Simulation summary

| formula | space group | case | experiment | method | result |
|---|---|---|---|---|---|
| Na5Li4Ca3O4 | P-3m1, trigonal | - | - | DFT (r2SCAN) | magnetization M 0.00 μ_B/atom |
| Tb2GeTe | R-3m, rhombohedral | - | - | DFT (r2SCAN) | atomic volume 27.9 Å³/atom |
| Ac3Ir | C2/m, monoclinic | - | - | isotropic Eliashberg theory in PBEsol | T_c (isotropic Migdal–Eliashberg) 0.9 K |
| TlSr2SbO6 | R-3 | - | - | DFT (r2SCAN) | electron effective mass for density of states calculations 0.42 m0; electron effective mass in the lightest direction 0.38 m0; heaviest principal electron mass 0.45 m0; energy of the next band above the CBM at the same k-point, relative to the CBM 4.36 eV; DOS effective mass m_d* for holes 5.21 m0; hole effective mass in the lightest direction 2.23 m0 |
| Y2(CO3)3 | C2, monoclinic | - | - | DFT (r2SCAN) | atomic volume 11.6 Å³/atom |
| In3Te4I | Cm, monoclinic | - | - | r2SCAN+rVV10 | theoretical bandgap 0.78 eV |
| VH2BO5 | Cc, monoclinic | - | - | DFT (r2SCAN) | theoretical bandgap 2.43 eV |
| ZrNbCAs | P-3m1, trigonal | - | - | DFT (PBEsol) | resistivity of a square wire of width 8 nm at 300 K 54.3 micro-ohm cm |
| SrIn2Pb2 | I4/mmm, tetragonal | wavelength: 300, thickness: 10 | - | PBEsol, for the best-conducting or the mean polarisation | energy of the first plasmon for the polarisation of highest conductivity or averaged over polarisations 10.47 eV |
| Au3PbBi2 | P-6m2, hexagonal | - | - | DFT (r2SCAN) | magnetization M 0.00 μ_B/atom |
| SmAl3(BO3)4 | R32 | temperature: 300 | - | DFT (r2SCAN) | c-axis lattice thermal conductivity at 300 K from the Boltzmann transport equation with r2SCAN 9.83 W m-1 K-1 |
| CsSrAu2Sb2 | P-3m1 | - | - | r2SCAN+rVV10 | ρ_calc 7.36 g/cm³; energy relative to competing phases 20 meV atom⁻¹; crystal binding energy relative to isolated atoms 3.40 eV per atom; density of states at the Fermi energy 0.23 per eV per atom |
| Ba3W2O9 | R-3c, rhombohedral | - | volume 14.77 Å³/atom (diffraction) | DFT (r2SCAN) | atomic volume 14.9 Å³/atom |
| PdH | R-3m, rhombohedral | - | - | DFT (r2SCAN) | magnetization M 0.00 μ_B/atom |
| Ba2N | R-3m | - | - | DFT (r2SCAN) | magnetization M 0.00 μ_B/atom |
| Y2CS | R-3m, rhombohedral | - | - | DFT (r2SCAN) | low-frequency dielectric constant 57.7 |
| NaAuS | Cmcm | - | - | hybrid DFT (HSE06) | theoretical lowest direct bandgap 3.22 eV; bandgap calculated with spin–orbit coupling (SOC) 2.85 eV |
| ZrBe2 | P6/mmm, hexagonal | - | - | r2SCAN+rVV10 | integrated solar absorptance A_sol of an optically flat surface 42 %; localized surface plasmon resonance quality factor −ε_1/ε_2 at 633 nm 0.56; 633 nm reflectivity 59 % |
| LiLa4AgO8 | Cmmm | - | - | DFT (r2SCAN) | electron effective mass for density of states calculations 3.07 m0; electron effective mass in the lightest direction 0.81 m0; energy of the next band above the CBM at the same k-point, relative to the CBM 3.82 eV; DOS effective mass m_d* for holes 5.01 m0; hole effective mass in the lightest direction 1.90 m0; maximum eigenvalue of the hole effective-mass tensor 3.14 m0 |
| Ba2BiPtO6 | Fm-3m, cubic | - | - | DFT (r2SCAN) | ρ_calc 8.54 g/cm³; energy relative to competing phases 64 meV atom⁻¹; crystal binding energy relative to isolated atoms 4.71 eV per atom; density of states at the Fermi energy 0.56 per eV per atom |
| AuCl | P4_2/ncm, tetragonal | - | - | r2SCAN, averaged at 300 K | average hole effective mass 0.74 m0 |
| Mg2Pb | Pnma, orthorhombic | - | - | DFT (r2SCAN) | theoretical bandgap 0.00 eV |
| Li3GaF6 | Cm, monoclinic | - | - | DFT (r2SCAN) | heat of formation -3.06 eV per atom |
| LiCuSb2S4 | Pmn21 | - | - | r2SCAN+rVV10 | atomic volume 21.2 Å³/atom |